Simulation summary

* Si$_{3}$As$_{4}$O$_{12}$ (No. 5): hybrid DFT (HSE06) calculated VBM–CBM gap 4.67 eV
* thulium sesquioxide (No. 167), temperature: 300: DFT (r2SCAN) phonon thermal conductivity κ$_{ph}$ in the direction where it is highest, from the Boltzmann equation with r2SCAN at 300 K 15.32 W m-1 K-1, directionally averaged lattice thermal conductivity κ$_{l}$ at 300 K for a monoisotopic composition (Peierls–Boltzmann equation, r2SCAN) 15.01 W m-1 K-1, τ$_{4ph}$⁻¹/τ$_{tot}$⁻¹ for heat-carrying modes (r2SCAN-BTE, T = 300 K) 3.7 %, Λ at κ$_{cum}$/κ$_{L}$ = 0.5 (r2SCAN phonon BTE, 300 K) 136.5 nm, κ$_{ph}$,a (300 K, r2SCAN BTE) 15.32 W m-1 K-1, lattice thermal conductivity along the b axis at 300 K (BTE, r2SCAN) 15.32 W m-1 K-1; vs measured: Tm2O3 (Ia-3): thermal conductivity = 9.64 W/(m K) (300 K)
* Lu$_{2}$Mn$_{2}$O$_{7}$ (No. 227), temperature: 300: Boltzmann equation in r2SCAN+U mean fractional phonon linewidth ⟨Γ/ω⟩ at T = 300 K from r²SCAN+U 3.0 %, relative contribution of phonon coherences to the lattice thermal conductivity at 300 K (BTE, r2SCAN+U) 13.08 %
* ScGa$_{2}$ (No. 63), (001) surface plane: r2SCAN+rVV10 surface energy σ 1.28 J/m2
* Nd2PdPtO5 (#84): DFT (r2SCAN) κ$_{ph}$,a (300 K, r2SCAN BTE) 5.37 W m-1 K-1, lattice thermal conductivity along the b axis at 300 K (BTE, r2SCAN) 5.37 W m-1 K-1, lattice thermal conductivity κ$_{L}$ in the c direction at 300 K from the phonon BTE with the r2SCAN functional 8.26 W m-1 K-1, Λ at κ$_{cum}$/κ$_{L}$ = 0.5 (r2SCAN phonon BTE, 300 K) 59.8 nm, directionally averaged lattice thermal conductivity κ$_{l}$ at 300 K for a monoisotopic composition (Peierls–Boltzmann equation, r2SCAN) 6.50 W m-1 K-1, τ$_{4ph}$⁻¹/τ$_{tot}$⁻¹ for heat-carrying modes (r2SCAN-BTE, T = 300 K) 3.9 %
* KY2BiAl2Ti2O12 (P1): MS2 average volume per atom 11.0 Å³ per atom
* CuTeCl$_{5}$ (No. 5): HSE06+D3 magnetic moment 0.00 μB per atom
* LiC$_{5}$ (No. 65): DFT (r2SCAN) mass density 2.21 g/cc, formation energy with respect to competing phases 36 meV/atom, cohesive energy E$_{c}$ 6.60 eV/atom, total DOS at the Fermi energy 0.16 per eV per atom
* V$_{2}$WO$_{8}$ (No. 59): r2SCAN+rVV10 (remark: without LO-TO splitting) ω$_{max}$(Γ) 1003 cm-1
* manganese(II) aluminate (No. 227), temperature: 300: Boltzmann equation in PET-OMat, on a structure that the potential relaxed and DFT didn't relative coherence contribution to the lattice thermal conductivity at 300 K (BTE, machine-learned potential) 7.00 %, four-phonon scattering fraction for heat-carrying phonons at 300 K (BTE, MLIP) 3.0 %, κ-weighted median phonon MFP (MLIP, BTE, 300 K) 34.2 nm, BTE-calculated a-axis lattice thermal conductivity κ$_{L}$ at T = 300 K using a machine learning potential (MLP) 13.08 W m-1 K-1, lattice contribution to the thermal conductivity along b at 300 K (Boltzmann transport, ML interatomic potential) 13.08 W m-1 K-1, lattice thermal conductivity κ$_{L}$ in the c direction at 300 K from the phonon BTE with a machine learning interatomic potential 13.08 W m-1 K-1
* Ca$_{4}$PtGa$_{12}$ (No. 229): a learned potential, quasi-harmonic to first order, on a structure that the potential relaxed and DFT didn't average linear thermal expansion coefficient at 300 K (machine-learning potential) 20.6 ×10⁻⁶ K⁻¹, Grüneisen γ (300 K, ML potential) 1.84, α$_{V}$ K$_{T}$ (300 K, ML potential) 3.78 MPa/K, α$_{a}$(300 K) from a machine-learned interatomic potential 20.6 ×10⁻⁶ K⁻¹, linear thermal expansivity parallel to b at T = 300 K (machine-learned force field) 20.6 ×10⁻⁶ K⁻¹, axial thermal expansivity (1/c)(dc/dT) at 300 K from an ML potential 20.6 ×10⁻⁶ K⁻¹
* ordered Ta$_{1.5}$Nb$_{0.5}$O$_{3}$F$_{3}$ (No. 6): DFT (r2SCAN) magnetic moment 0.00 μB per atom
* Cd2Sn2Sb3P (C2): r2SCAN+rVV10 shear modulus 22 GPa, Young's modulus E 58 GPa
* TlCuHfS$_{3}$ (No. 62): AMSET without the carriers' screening of phonons (r2SCAN's bands fitted to HSE06's, with spin-orbit coupling) POP share of the total electron scattering rate at 900 K (pure crystal) 97 %, thermoelectric power factor (PF) anisotropy ratio, best/worst axis, with electron doping optimised for the best axis (AMSET, T = 900 K) 18.0, peak n-type thermoelectric power factor S²σ at 900 K along the most favorable axis, from AMSET 21.1 μW/(cm K²), electrical conductivity at an electron concentration of 10¹⁹ cm⁻³ and 900 K (AMSET) 5 S/cm, electron mobility at n = 10¹⁹ cm⁻³ and 900 K (AMSET) 3 cm² V⁻¹ s⁻¹
* Hf$_{3}$CO$_{4}$ (No. 63): DFT (r2SCAN) optical dielectric constant calculated with r2SCAN 5.35
* CaSc$_{3}$O$_{3}$N (No. 221): DFT (r2SCAN) shear modulus 127 GPa, Young's modulus E 308 GPa